DFT results

LaMo$_2$Si$_2$C [P4/mmm, #123] by PET-OMat-S (machine-learned potential) -> atomic volume 16.4 Å³/atom
Cd$_8$O$_5$SeTe$_2$ [Pmm2, #25] by r2SCAN meta-GGA -> atomic volume 21.0 Å³/atom
HfTa$_3$Pt$_4$Si$_4$ [Pm, #6] by PET-OMAD-S (machine-learned potential) -> atomic volume 15.1 Å³/atom
NaAcPo$_2$ [R-3m, #166] by r2SCAN meta-GGA -> atomic volume 39.4 Å³/atom
Sc$_4$SbS$_2$ [Cmcm, #63] by DFT (PBEsol) -> atomic volume 19.7 Å³/atom
In5AsSb4 [I-4] by r2SCAN meta-GGA -> atomic volume 33.8 Å³/atom
RuPd$_8$ [I4/mmm, #139] by PET-OMat-S (machine-learned potential) -> atomic volume 15.1 Å³/atom
BaCu$_2$InSe$_3$S [Cm, #8] by DFT (PBEsol) -> atomic volume 23.7 Å³/atom
Ti$_4$Ni$_7$AgAl$_4$ [P-43m, #215] by vdW-DF2 -> atomic volume 14.0 Å³/atom
ordered Ta$_2$W$_{2.5}$Mo$_{0.5}$ [P4/mmm, #123] by EAM (force field) -> atomic volume 16.6 Å³/atom
Zn$_2$SnSe$_4$ [P-42m, #111] by PET-MAD-S 1.6 (machine-learned potential) -> atomic volume 25.6 Å³/atom
Ti3Fe2In [P4/mmm] by r2SCAN meta-GGA -> atomic volume 14.9 Å³/atom
LaY$_3$Ag$_4$O$_4$ [I4mm, #107] by DFT (PBEsol) -> atomic volume 18.5 Å³/atom
La$_2$C$_2$O [C2/c, #15] by r2SCAN meta-GGA -> atomic volume 19.1 Å³/atom
CrW$_5$B$_8$ [C2, #5] by DFT (PBEsol) -> atomic volume 9.3 Å³/atom
stishovite (silicon(IV) oxide) [P4$_2$/mnm, #136] by BKS (force field) -> atomic volume 7.6 Å³/atom; vs experiment: volume 7.77 Å³/atom (diffraction)
ScPtSn [P6$_3$mc, #186] by r2SCAN+SOC -> atomic volume 20.1 Å³/atom; vs experiment: ScPtSn (P-62c): volume 19.13 Å³/atom (diffraction)
Ni6TiSi2Ge2 [Amm2] by HSEsol -> atomic volume 11.8 Å³/atom
BiSbSeTe2 [R3m] by rev-vdW-DF2 -> atomic volume 31.7 Å³/atom
HfPtSi [P21/m] by DFT (PBEsol) -> atomic volume 15.8 Å³/atom; vs experiment: HfPtSi (Pnma): volume 15.91 Å³/atom (diffraction)
CaRu2BSi2 [P4/mmm] by PET-OMat-S (machine-learned potential) -> atomic volume 15.2 Å³/atom
CaMg$_4$Au$_2$ [P4$_2$/mnm, #136] by DFT (PBEsol) -> atomic volume 21.7 Å³/atom
Cu$_2$In$_5$GaP$_4$S$_4$ [I-42m, #121] by SOGGA11 -> atomic volume 23.1 Å³/atom
GaAlTe$_3$ [Cc, #9] by PET-OMat-S (machine-learned potential) -> atomic volume 33.1 Å³/atom